α-ThSi2-type SrSi2 (110), 7.9 Å thick film
functional: PBE+D3
workfunction: 3.5 eV

HfWO4, (010) surface slab, t_film ≈ 10 Å, surface ∥ parent {110}_tet
functional: PBEsol
workfunction: 3.4 eV

NiAl2 (space group Immm), (001) surface, 16.0 Å film
functional: LDA
workfunction: 4.0 eV

IrRh5 (100) (space group C2/m, #12), 6.6 Å thick film
functional: RPBE
workfunction: 4.6 eV

CaCO, (100) film, about 9 Å thick, with Ge for the outermost C
functional: PBEsol
workfunction: 4.0 eV

WSiGe (space group Pmmn), (010) surface, 8.0 Å film
functional: PBE
workfunction: 4.5 eV

CuSnO2 (space group P4mm), sheet, 3 layers
functional: r2SCAN+D3(BJ)
remark: doubtful
workfunction: 5.2 eV

FePtPd2Ni2 (100) (space group C2, #5), 8.7 Å thick film
functional: PBEsol
workfunction: 5.2 eV

ScAuGe (space group P63mc), (10-10) surface, 7.5 Å film
functional: r2SCAN
workfunction: 4.8 eV

Bi2InSbTe6, neutral vacant Te site (VTe) (site 5 of 6) in a sheet, simulation box of 20 atoms
functional: PBE
remark: doubtful
workfunction: 4.7 eV

NbO2 (100) (space group C2/m, #12), 18.5 Å thick film
functional: LDA
workfunction: 3.2 eV

GaSe, I dopant on a Se site (ISe) in a sheet, sublattice concentration 1/18
functional: LDA
remark: doubtful
workfunction: 4.2 eV

Ag2CuSn (010) (space group P21/m, #11), 6.9 Å thick film
functional: PBEsol
workfunction: 4.5 eV

RhCo (100) (space group C2/m, #12), 4.2 Å thick film
functional: PBEsol
workfunction: 5.2 eV

TiMoGe2Si2 (100) (space group C2, #5), 8.4 Å thick film
functional: PBE
workfunction: 4.4 eV

C (space group R-3m), sheet, 2 layers
functional: r2SCAN+rVV10
remark: doubtful
workfunction: 4.3 eV
measured: C (graphene, P63/mmc): work function 4.34 eV (monolayer, film)